crystal, space group, system, theory, remark, ω_max(Γ) [cm-1], experiment
SrCaZnAs2, Cmc21, +0.8% biaxial strain in the (100) plane, HSE06 hybrid DFT, without LO-TO splitting, 251, -
4H-SiC, -, -, PET-OMAD-S (machine-learned potential), without LO-TO splitting, 899, "SiC (3-layer polytype, F-43m): highest zone-centre phonon = 795 cm⁻¹ (Raman)"
HgCd2MgTe4, No. 111, at 3 GPa, MACE-MPA-0 (machine-learned potential), without LO-TO splitting, 249, -
Ga2CdS4, No. 111, -, PET-OMat-S (machine-learned potential), without LO-TO splitting, 333, Ga2CdS4 (I-4): highest zone-centre phonon = 367 cm⁻¹ (infrared reflectivity)
AlBiO3, No. 148, -, rVV10, without LO-TO splitting, 684, -
BiAgSrBa, No. 216, at 2 GPa, PET-OMat-S (machine-learned potential), without LO-TO splitting, 100, -
AgBiO3, C2/m, -, r2SCAN meta-GGA, without LO-TO splitting, 531, -
Ca2Rh3Pd, R-3m, on the lattice of Ca2Rh3Ni, DFT (PBEsol), without LO-TO splitting, 312, -
In2O3, No. 12, -, r2SCAN meta-GGA, without LO-TO splitting, 644, "In2O3 (cubic bixbyite, Ia-3): highest zone-centre phonon = 636.2 cm⁻¹ (single crystal, 10 K, Raman spectroscopy)"
AlTiC, No. 129, -, PET-MAD-S 1.6 (machine-learned potential), without LO-TO splitting, 766, -
Sr2CN2F2, No. 164, "+1% uniaxial strain along [1-100], other dimensions held", optPBE-vdW, without LO-TO splitting, 2066, -
TiTa2C2, Immm, on the lattice of HfTa2C2, PET-OMAD-S (machine-learned potential), without LO-TO splitting, 637, -
anatase-type TaNO, -, -0.75% biaxial strain in the (001) plane, r2SCAN meta-GGA, without LO-TO splitting, 791, "unstrained TaNO (P21/c): highest zone-centre phonon = 835 cm⁻¹ (powder, Raman at ambient conditions)"
AlGaTi, No. 129, -, MACE-MPA-0 (machine-learned potential), without LO-TO splitting, 311, -
CaZrBi2, R-3m, +2.4% uniaxial strain along [1-100], DFT (PBEsol), without LO-TO splitting, 181, -
Sc4SrBaS4Se4, No. 21, at 4 GPa, r2SCAN meta-GGA, without LO-TO splitting, 406, -
Al3Ru2, No. 139, -1% uniaxial strain along [100], DFT (PBEsol), without LO-TO splitting, 407, -
TiNBr, R-3m, -2% uniaxial strain along [11-20], HSE06+D3(BJ), without LO-TO splitting, 674, -
CuRhTe4, No. 10, at 8 GPa, r2SCAN meta-GGA, without LO-TO splitting, 230, -
YNbSe4, C2/c, +1% biaxial strain in the (010) plane, PET-MAD-S 1.6 (machine-learned potential), without LO-TO splitting, 287, -
InAgAuNi, No. 119, -, HISS, "doubtful: differences from other cells or methods may come from unequal k-meshes, smearings or other settings; without LO-TO splitting", 173, -
Pb4SiGe3, P3m1, -, DFT (PBEsol), without LO-TO splitting, 322, -
K2Se, No. 62, -, r2SCAN meta-GGA, without LO-TO splitting, 158, -
PdRhTi4, No. 123, "-3% biaxial strain in the (001) plane, other dimensions held", PET-OMat-S (machine-learned potential), without LO-TO splitting, 349, -
scheelite-type VYO4, -, "-3% biaxial strain in the (100) plane, other dimensions held", DFT (PBEsol), without LO-TO splitting, 867, unstrained VYO4 (I41/a): highest zone-centre phonon = 829.4 cm⁻¹ (Raman scattering)
Cu2HfZr3, No. 123, -, PET-OMat-S (machine-learned potential), without LO-TO splitting, 177, -
AgAuMgSr, No. 160, -, MACE-MPA-0 (machine-learned potential), without LO-TO splitting, 230, -
SnGe, No. 24, -, r2SCAN meta-GGA, without LO-TO splitting, 247, -
C15 V2Ta, -, -1.6% biaxial strain in the (111) plane, DFT (PBEsol), without LO-TO splitting, 382, -
NiTaZrSi3, No. 38, -, HSE06 hybrid DFT, without LO-TO splitting, 391, -
Pt2MnSc, No. 139, on the lattice of TiMnPt2, r2SCAN meta-GGA, without LO-TO splitting, 304, -
LiAuNb, No. 67, -, r2SCAN meta-GGA, without LO-TO splitting, 350, -